At the MACE-MPA-0+D3(BJ) (machine-learned potential) level, triclinic LiMgBO3 (lithium magnesium borate) [P-1, #2] (remark: without LO-TO splitting) shows an ω_max(Γ) of 1234 cm⁻¹.

At the r²SCAN level, spinel Ge2N4Si (under biaxial strain of +1% in the (111) plane) (remark: without LO-TO splitting) shows an ω_max(Γ) of 860 cm⁻¹.

According to PBEsol, tetragonal CuIr2Mo [P4/mmm, #123] (remark: without LO-TO splitting) has an ω_max(Γ) of 241 cm⁻¹.

According to r²SCAN, tetragonal ordered CuIn0.5Ga0.5S2 [I-4, #82] (remark: without LO-TO splitting) has an ω_max(Γ) of 341 cm⁻¹.

According to PET-OMAD-S (machine-learned potential), tetragonal Cu2ZnSnS4 (CZTS) [I-4, #82] (remark: without LO-TO splitting) has an ω_max(Γ) of 334 cm⁻¹. Experimentally, it has a highest zone-centre phonon of 352 cm⁻¹ (single crystal, polarised Raman scattering).

At the r²SCAN level, rhombohedral C2Cr2Nb [R-3m, #166] (ε_[1-100] = +1.5%, uniaxial) (remark: without LO-TO splitting) shows an ω_max(Γ) of 609 cm⁻¹.

At the PET-MAD-S 1.6 (machine-learned potential) level, tetragonal AgCu3 [I4/mmm, #139] (using the Cu3In cell parameters) (remark: without LO-TO splitting) shows an ω_max(Γ) of 186 cm⁻¹.

According to r2SCAN+rVV10, trigonal F2LiMn3S4 [P-3m1, #164] (ε_[11-20] = -1%, uniaxial) (remark: without LO-TO splitting) has an ω_max(Γ) of 385 cm⁻¹.

According to PBEsol, tetragonal ordered Ga2SnTe0.5S0.5 [I-4, #82] (remark: without LO-TO splitting) has an ω_max(Γ) of 243 cm⁻¹.

According to r²SCAN, tetragonal Ag2CuSbSe4 [I-4, #82] (remark: without LO-TO splitting) has an ω_max(Γ) of 218 cm⁻¹.

According to PBEsol, tetragonal Ag5Al [P4/mmm, #123] (under 6 GPa) (remark: without LO-TO splitting) has an ω_max(Γ) of 278 cm⁻¹.

At the HSE06 level, hexagonal Al2Hf6Pt [P-62m, #189] (remark: without LO-TO splitting) shows an ω_max(Γ) of 316 cm⁻¹.

At the rVV10 level, trigonal F6NiPb2 [P-3, #147] (remark: without LO-TO splitting) shows an ω_max(Γ) of 400 cm⁻¹.

At the PET-MAD-S 1.6 (machine-learned potential) level, triclinic Br3Cl3CsGeSc [P1, #1] (remark: without LO-TO splitting) shows an ω_max(Γ) of 297 cm⁻¹.

At the SevenNet-0 (machine-learned potential) level, tetragonal MgMoTi2 [P4/mmm, #123] (remark: doubtful: it relaxed to a cell whose proportions differ from the given one's by over 8%; without LO-TO splitting) shows an ω_max(Γ) of 222 cm⁻¹.

At the PBEsol level, trigonal BeTe3Zn2 [P3m1, #156] (under 1.5 GPa) (remark: without LO-TO splitting) shows an ω_max(Γ) of 481 cm⁻¹.

At the PBEsol level, cubic GaPtW6 [Pm-3, #200] (remark: without LO-TO splitting) shows an ω_max(Γ) of 264 cm⁻¹.

At the PBEsol level, monoclinic Cd2HfO4 [C2/m, #12] (remark: without LO-TO splitting) shows an ω_max(Γ) of 665 cm⁻¹.

At the r2SCAN+rVV10 level, monoclinic MoS6Zr2 [C2/m, #12] (remark: doubtful: the cells may be in different spin or electronic states, so their differences needn't come from the stated change; without LO-TO splitting) shows an ω_max(Γ) of 341 cm⁻¹.

At the GAM level, hexagonal CuAlS2 (copper aluminum disulfide) [P63/mmc, #194] (remark: without LO-TO splitting) shows an ω_max(Γ) of 463 cm⁻¹. Measurements on CuAlS2 (I-42d) find a highest zone-centre phonon of 446 cm⁻¹ (single crystal, 300 K, Raman scattering).

At the MACE-MPA-0 (machine-learned potential) level, V6Mo3Al2Zn [Immm] (remark: without LO-TO splitting) shows an ω_max(Γ) of 330 cm⁻¹.

At the r²SCAN level, Li2CaMgBr4Cl2 [P1] (+2% uniaxial strain along [010], other dimensions held) (remark: without LO-TO splitting) shows an ω_max(Γ) of 287 cm⁻¹.

At the PET-OMat-S (machine-learned potential) level, orthorhombic AsGaInN [Pmn21, #31] (under biaxial strain of -2% in the (001) plane) (remark: without LO-TO splitting) shows an ω_max(Γ) of 542 cm⁻¹.

According to PBEsol, MoCoRh5Al [Pmmm] (remark: without LO-TO splitting) has an ω_max(Γ) of 298 cm⁻¹.